DFT results

rhombohedral Zr2Ir3Cd2 (No. 166), +2.4% uniaxial deformation along [1-100]
functional: PBEsol
remark: without LO-TO splitting
maximum zone-center phonon frequency (no LO-TO splitting): 201 cm-1

monoclinic Ba2SrCaS4 (No. 10), +1.5% uniaxial deformation along [100]
functional: r2SCAN
remark: without LO-TO splitting
maximum zone-center phonon frequency (no LO-TO splitting): 250 cm-1

gamma-Nb4N3 (I4/mmm)
functional: r2SCAN
remark: without LO-TO splitting
maximum zone-center phonon frequency (no LO-TO splitting): 607 cm-1

orthorhombic Y2ZrScP2 (No. 71), (001) plane strained biaxially by -0.8%
functional: HSE06
remark: without LO-TO splitting
maximum zone-center phonon frequency (no LO-TO splitting): 269 cm-1

tetragonal CoNi3 (No. 139)
functional: r2SCAN
remark: without LO-TO splitting
maximum zone-center phonon frequency (no LO-TO splitting): 280 cm-1

hawleyite (cadmium sulfide), (110) plane strained biaxially by +1%
functional: r2SCAN
remark: without LO-TO splitting
maximum zone-center phonon frequency (no LO-TO splitting): 227 cm-1
expt.: CdS (F-43m): highest zone-centre phonon = 246 cm⁻¹ (film, 4.1 nm, 100 K, in situ resonant Raman)

hexagonal Ca2Cu2AsSb (No. 187), (10-10) plane strained biaxially by +2.4%
functional: r2SCAN
remark: without LO-TO splitting
maximum zone-center phonon frequency (no LO-TO splitting): 231 cm-1

Au2MgSiTe4 (I-4)
functional: PET-OMat-S (machine-learned potential)
remark: without LO-TO splitting
maximum zone-center phonon frequency (no LO-TO splitting): 311 cm-1